Calculated properties

Q: What does r²SCAN give for CsPbSb (space group P3m1)?
A: The cell volume per atom is 43.5 Å³/atom.

Q: What does r2SCAN+U give for LaSmGd₂Cu₂TiO₁₀ (space group No. 4)?
A: The cell volume per atom is 12.5 Å³/atom.

Q: What does r²SCAN give for calcium monotelluride (space group No. 194)?
A: The cell volume per atom is 39.9 Å³/atom.
Experiment gives CaTe (Fm-3m) a volume of 31.93 Å³/atom (diffraction).

Q: What does r²SCAN give for LaBi₃Ge₃Se₃S₉ (space group No. 9)?
A: The cell volume per atom is 25.3 Å³/atom.

Q: What does r²SCAN give for BeGa₂O₄ (space group No. 62)?
A: The cell volume per atom is 10.9 Å³/atom.

Task: estimate the r2SCAN+rVV10 result for KMgI₃ (space group No. 62).
Answer: cell volume per atom 35.5 Å³/atom

Q: What does r2SCAN+rVV10 give for monazite-type anhydrous calcium sulfate?
A: The cell volume per atom is 13.2 Å³/atom.
Experimentally, CaSO4 (Cmcm) has a volume of 12.72 Å³/atom (diffraction).

Task: estimate the r2SCAN+U+rVV10 result for Pb2Mn3Se3Br4 (space group C2/m).
Answer: cell volume per atom 25.9 Å³/atom

Q: What does r2SCANh give for Zn₂Si₅P₄H₄ (space group No. 122)?
A: The cell volume per atom is 16.2 Å³/atom.

Q: What does r²SCAN give for Pb₃BiNiNb₃O₁₃ (space group No. 7)?
A: The cell volume per atom is 14.2 Å³/atom.

Q: What does r2SCAN+rVV10 give for diarsenic triselenide (space group No. 206)?
A: The cell volume per atom is 27.2 Å³/atom.
When As2Se3 (P21/c) is measured, the volume is 25.62 Å³/atom (diffraction).

Task: estimate the r2SCAN+rVV10 result for titanium diphosphate (space group No. 43).
Answer: cell volume per atom 12.6 Å³/atom

Task: estimate the HSE result for Mg₃As₂I₁₂ (space group No. 147).
Answer: cell volume per atom 42.4 Å³/atom

Task: estimate the r²SCAN result for Cs₂LiRh₂ZnAs₂Se₂ (space group No. 115).
Answer: cell volume per atom 24.8 Å³/atom

Task: estimate the r²SCAN result for Cu₂AgP₆ (space group No. 14).
Answer: cell volume per atom 16.9 Å³/atom

Task: estimate the r²SCAN result for Cs₆NiAs₂ (space group No. 63).
Answer: cell volume per atom 72.1 Å³/atom